Computed values

Ta2FeOsAl2(111) (Cmcm) | r2SCAN meta-GGA | surface energy 2.58 J m⁻²
RhZr2Te6 (R-3m) | r2SCAN meta-GGA | shear elastic modulus 10 GPa | modulus of elasticity 26 GPa
Rh3Bi14 (Fddd) | r2SCAN+rVV10 | volume 28.1 Å^3/atom
Ba2Cu2HfS5 (C2/m) | r2SCAN meta-GGA | theoretical VBM–CBM gap 0.42 eV
PrCo2B2 (I4/mmm) | r2SCAN meta-GGA | volume 12.9 Å^3/atom
Ni4Zn3Te(001) (P4/nmm) | r2SCAN meta-GGA | work function Φ 4.44 eV
Zr2Ni2Sn (P4/mbm), hydrogen interstitial defect | r2SCAN meta-GGA | H binding energy (one added atom) 0.46 eV | excess volume of the cell with one added H atom over the pristine cell 2.5 Å³ | change in total magnetization of the cell upon insertion of one H atom 0.00 μB
RbSr6InNb16O32 (Pm) | r2SCAN meta-GGA | theoretical VBM–CBM gap 0.00 eV
Ca3SiO5 (P4/ncc) | r2SCAN+U ΔSCF | Stokes shift of Ce(III) luminescence 0.39 eV
Tb3Pd3Ga8(010) (Cmcm) | r2SCAN meta-GGA (remark: on (010), nearest to Ga) | r2SCAN E_act for H2_ads dissociation 0.20 eV | r2SCAN H2(g) dissociative chemisorption barrier 0.03 eV | E_FS(H2 dissociation, adjacent fragments, r²SCAN) -0.53 eV | r2SCAN transition-state energy for H2 dissociation 0.03 eV
FePd13(20-1) (C2/m) | r2SCAN meta-GGA | surface energy 1.63 J m⁻²
3R-AgInO2 | HSE06 hybrid DFT | theoretical minimum vertical gap between the valence and conduction bands 2.54 eV | theoretical energy gap including spin-orbit interaction 1.62 eV | ρ_calc 7.14 g/cc | ΔE vs. competing phases -30 meV per atom [experiment: smallest direct gap = 3.0 eV (3-layer polytype, powder, diffuse reflectance), band gap = 2.05 eV (3-layer polytype, powder, diffuse reflectance)]
CaLaNiTaO6 (P21) | r2SCAN+U | ρ_calc 6.97 g/cc | ΔE vs. competing phases -11 meV per atom
W7Re2 (I4/mmm) | r2SCAN meta-GGA | volume 15.7 Å^3/atom
Ni3InAs(100) (Pbcm) | RPA, on RPBE's structures | CO adsorption energy (RPA) -1.04 eV
Cu2S (P43212) | r2SCAN+rVV10 | ρ_calc 6.14 g/cc | ΔE vs. competing phases 26 meV per atom | cohesive energy (E_coh) 3.98 eV/atom [experiment: density = 5.93 g/cm³ (tetragonal, quenched high-pressure form, specific gravity); Cu2S (phase not stated): cohesive energy = 3.55 eV per atom (heats of formation)]